## Bi4Ta2O11 (P-1)
DFT-HSE06 results
calculated Eg^dir: 4.08 eV
calculated band-gap energy (incl. SOC): 3.65 eV

## orthorhombic HgMgSe₂ (Pmn2₁)
DFT-HSE06 results
calculated Eg^dir: 1.35 eV

## Cd2GeSiP4 (I-4)
DFT-HSE06 results
calculated Eg^dir: 2.09 eV
calculated band-gap energy (incl. SOC): 2.09 eV
crystallographic density Dx: 4.27 g/cm³
energy above the lowest-energy combination of other phases: 0 meV/atom

## orthorhombic InZnAsTe (I2₁2₁2₁)
DFT-HSE06 results
calculated Eg^dir: 1.10 eV

## cubic BeZn₃S₄ (P4̄3m)
DFT-HSE06 results
calculated Eg^dir: 4.02 eV

## monoclinic Ga₂InTe₃ (C2/m)
DFT-HSE06 results
calculated Eg^dir: 1.89 eV
calculated band-gap energy (incl. SOC): 1.77 eV
crystallographic density Dx: 4.99 g/cm³
energy above the lowest-energy combination of other phases: 17 meV/atom

## skutterudite Ir₂Sn₃Se₃
DFT-HSE06 results
calculated Eg^dir: 1.10 eV

## alpha-SrCN₂ (Pnma)
DFT-HSE06 results
calculated Eg^dir: 5.48 eV

## Os2Sn3 (Pbcn)
DFT-HSE06 results
calculated Eg^dir: 0.69 eV
calculated band-gap energy (incl. SOC): 0.64 eV

## triclinic SnIn₅Sb₃Te (P1)
DFT-HSE06 results
calculated Eg^dir: 0.17 eV

## monoclinic Ba₃SeO₆ (C2/m)
HSEsol results
calculated Eg^dir: 4.90 eV
calculated band-gap energy (incl. SOC): 4.76 eV
crystallographic density Dx: 6.39 g/cm³
energy above the lowest-energy combination of other phases: -19 meV/atom

## rhombohedral WCa₃O₆ (R3̄)
DFT-HSE06 results
calculated Eg^dir: 4.91 eV
calculated band-gap energy (incl. SOC): 4.84 eV
observed: WCa3O6 (P21/c): band gap = 3.6 eV (powder, diffuse reflectance)

## tetragonal AlGa₃P₄ (I4̄2m)
DFT-HSE06 results
calculated Eg^dir: 2.30 eV
calculated band-gap energy (incl. SOC): 2.25 eV

## orthorhombic Os₂Si₃ (Pbcn)
DFT-HSE06 results
calculated Eg^dir: 1.43 eV
observed: band gap = 2.3 eV (Ru2Si3 type, orthorhombic, 300 K, direct)

## rhombohedral Mg₄Se₃S (R3m)
DFT-HSE06 results
calculated Eg^dir: 3.65 eV

## MgCd3Se4 (P-43m)
DFT-HSE06 results
calculated Eg^dir: 2.04 eV

## wurtz-stannite HgCu₂SiS₄
DFT-HSE06 results
calculated Eg^dir: 1.64 eV
calculated band-gap energy (incl. SOC): 1.64 eV

## CuCr2O4 (I41/amd)
r²SCANh results
calculated Eg^dir: 1.56 eV
crystallographic density Dx: 5.50 g/cm³
energy above the lowest-energy combination of other phases: 7 meV/atom
observed: density = 5.4 g/cm³ (tetragonal, 298 K)

## V3Si2O8 (Cmce)
DFT-HSE06 results
calculated Eg^dir: 1.77 eV

## Sc2GeTe4 (R-3m)
DFT-HSE06 results
calculated Eg^dir: 1.61 eV

## rhombohedral TiSnB₂O₆ (R3̄)
DFT-HSE06 results
calculated Eg^dir: 3.23 eV

## monoclinic ZrLu₂O₅ (C2/m)
DFT-HSE06 results
calculated Eg^dir: 5.31 eV
calculated band-gap energy (incl. SOC): 5.20 eV

## rhombohedral GaMg₂SbO₆ (R3)
DFT-HSE06 results
calculated Eg^dir: 5.34 eV
calculated band-gap energy (incl. SOC): 5.14 eV
crystallographic density Dx: 5.31 g/cm³
energy above the lowest-energy combination of other phases: -1 meV/atom

## orthorhombic CaBa₂P₂ (Cmc2₁)
DFT-HSE06 results
calculated Eg^dir: 1.63 eV
crystallographic density Dx: 3.71 g/cm³
energy above the lowest-energy combination of other phases: -2 meV/atom

## monoclinic CuSrSbOSe₂ (P2₁/m)
DFT-HSE06 results
calculated Eg^dir: 2.07 eV

## orthorhombic La₂S₃ (Pnma)
DFT-HSE06 results
calculated Eg^dir: 1.76 eV
observed: La2S3 (γ, Th3P4-defect structure, I-43d): optical gap = 2.8 eV

## orthorhombic Cu₂SrGeSe₄ (Ama2)
HSEsol results
calculated Eg^dir: 1.93 eV
crystallographic density Dx: 5.40 g/cm³
energy above the lowest-energy combination of other phases: -13 meV/atom
observed: density = 5.279 g/cm³ (orthorhombic, single crystal, from X-ray cell)

## monoclinic CdCu₂GeTe₃S (Cm)
DFT-HSE06 results
calculated Eg^dir: 0.83 eV

## rhombohedral GaGd₃O₆ (R3̄)
DFT-HSE06 results
calculated Eg^dir: 5.76 eV
calculated band-gap energy (incl. SOC): 5.47 eV

## orthorhombic Sn₂CaO₄ (Imma)
DFT-HSE06 results
calculated Eg^dir: 2.70 eV

## rhombohedral ScY₃O₆ (R3)
DFT-HSE06 results
calculated Eg^dir: 6.26 eV

## monoclinic Sn₃Ca₂O₈ (C2/m)
DFT-HSE06 results
calculated Eg^dir: 4.65 eV
crystallographic density Dx: 5.21 g/cm³
energy above the lowest-energy combination of other phases: -3 meV/atom